Computed values

| Crystal | Symmetry | Method | Remark | Cell volume per atom [Å³/atom] | measured |
|---|---|---|---|---|---|
| Hf3ZrSe2S2Te4 | Cm | PBE+D3(BJ) | - | 26.1 | - |
| Ba1 O6 Sn1 Sr1 Zr1 | F-43m, cubic | MACE-MPA-0 (machine-learned potential) | - | 14.6 | - |
| PbGe2C | P-6m2 | PBE | - | 21.7 | - |
| Ag3 Cu5 | I4/mmm, tetragonal | LDA | - | 13.0 | - |
| ordered Mg₀.₅Cd₀.₅Se | P3m1, trigonal | MACE-MPA-0 (machine-learned potential) | - | 28.7 | - |
| ordered InAs₀.₂₅Sb₀.₇₅ | P-43m, cubic | PBEsol | - | 33.0 | - |
| fcc Au | - | PET-OMat-S (machine-learned potential) | - | 17.9 | volume 16.88 Å³/atom (293 K, diffraction) |
| Cd1 Ga1 S4 Sb1 | C2, monoclinic | SevenNet-0 (machine-learned potential) | - | 26.5 | - |
| ordered BaZr₀.₅Ti₀.₅O₃ | Fm-3m, cubic | PBEsol | - | 13.5 | - |
| Na2Sb2Te3Se | Pm | LDA | - | 28.3 | - |
| ordered Mg₀.₅Zn₀.₅I₂ | P2/m, monoclinic | PET-MAD-S 1.6+D3(BJ) (machine-learned potential) | - | 32.6 | - |
| ordered AlP₀.₅Sb₀.₅ | Pmm2, orthorhombic | PBE | - | 25.5 | - |
| ordered Sr₀.₅Ca₀.₅TiO₃ | I-42m, tetragonal | PET-OMAD-S+D3(BJ) (machine-learned potential) | - | 11.2 | - |
| Ni4 Pd1 | R-3m, rhombohedral | PBE | - | 12.0 | - |
| RhGe | Pnma | PET-OMat-S (machine-learned potential) | - | 15.5 | volume 15.01 Å³/atom (diffraction) |
| ordered KTa₀.₅Nb₀.₅O₃ | R3m, rhombohedral | PBE | - | 13.2 | - |
| ordered AlAs₀.₅P₀.₅ | P2₁/m, monoclinic | PBEsol | - | 22.4 | - |
| Al2 Eu1 Ga2 | I4/mmm, tetragonal | PBE | - | 20.3 | - |
| Ge1 Hf1 Mg2 O6 | Cm, monoclinic | MACE-MPA-0 (machine-learned potential) | doubtful: it relaxed to a cell whose proportions differ from the given one's by over 8% | 11.9 | - |
| Ag3 Tl1 | Fm-3m, cubic | PBE+D3(BJ) | - | 18.9 | - |
| TaNbTeSe7 | P1 | r²SCAN | - | 23.8 | - |
| maslovite (PtBiTe) | - | PET-MAD-S 1.6 (machine-learned potential) | - | 25.4 | - |
| Al1 N6 Sc4 Y1 | Cm, monoclinic | PET-OMat-S (machine-learned potential) | - | 11.6 | - |
| O8 W1 Zr3 | P-4m2, tetragonal | LDA | - | 10.4 | - |
| α-ThSi2-type LaSi₂ | I4₁/amd, tetragonal | PET-OMAD-S (machine-learned potential) | - | 20.9 | - |
| Au2 S4 W1 | P-42m, tetragonal | PBE+D3(BJ) | - | 24.0 | - |
| InGaSb2 | Pmn21 | LDA | - | 30.6 | - |
| MoTe2 | P21/m | rev-vdW-DF2 | - | 25.5 | MoTe2 (P63/mmc): volume 24.96 Å³/atom (diffraction) |
| B4 P1 Sb3 | P-43m, cubic | PET-OMAD-S+D3(BJ) (machine-learned potential) | - | 15.6 | - |
| ordered MgCdSn₀.₅Si₀.₅O₄ | Imm2, orthorhombic | SevenNet-0 (machine-learned potential) | - | 12.1 | - |
| ordered In₀.₅Ga₀.₅As | P3m1, trigonal | r²SCAN+rVV10 | - | 25.3 | - |
| Ga3 S1 Se2 | Cm, monoclinic | PBE+D3(BJ) | - | 23.7 | - |